Computed values

According to GGA-PBEsol, the zircon-type LaO₄V (110) surface (10.5 Å thin film) has a calculated smallest valence-to-conduction band gap at the same k-point of 2.896 eV.

According to vdW-DF-cx, KO3Br (R3m) has a calculated smallest valence-to-conduction band gap at the same k-point of 3.887 eV.

At the HSE06@PBE level, a nanosheet of γ-Cl₂Zn (3 ML) shows a calculated smallest valence-to-conduction band gap at the same k-point of 5.435 eV.

According to r2SCAN meta-GGA, the O₅Ta₂ (010) surface (Pmmn) (19.7 Å thin film) has a calculated smallest valence-to-conduction band gap at the same k-point of 2.404 eV. Measurements on bulk O5Ta2 (Amm2) find a band gap of 4.0 eV (powder, diffuse reflectance).

According to r2SCAN meta-GGA, the rocksalt CaS (001) surface (Fm3̄m) (8.5 Å thin film) has a calculated smallest valence-to-conduction band gap at the same k-point of 2.929 eV. As measured, bulk CaS (Fm-3m) has a smallest direct gap of 5.3 eV.

At the HSE06+D3(BJ) level, the (0001) surface of low quartz (O₂Si) (5.5 Å thin film) shows a calculated smallest valence-to-conduction band gap at the same k-point of 5.279 eV. In the lab, bulk O2Si (P42/mnm) shows an optical gap of 8.75 eV (single crystal, 290 K, optical absorption threshold).

At the PBE+D4 level, the ordered Ga₀.₅Al₀.₅N (112̄0) surface (R3m) (6.3 Å thin film) shows a calculated smallest valence-to-conduction band gap at the same k-point of 2.212 eV.

At the HSE06@PBE level, AlAs₃Ga₂ (Imm2) shows a calculated smallest valence-to-conduction band gap at the same k-point of 1.712 eV.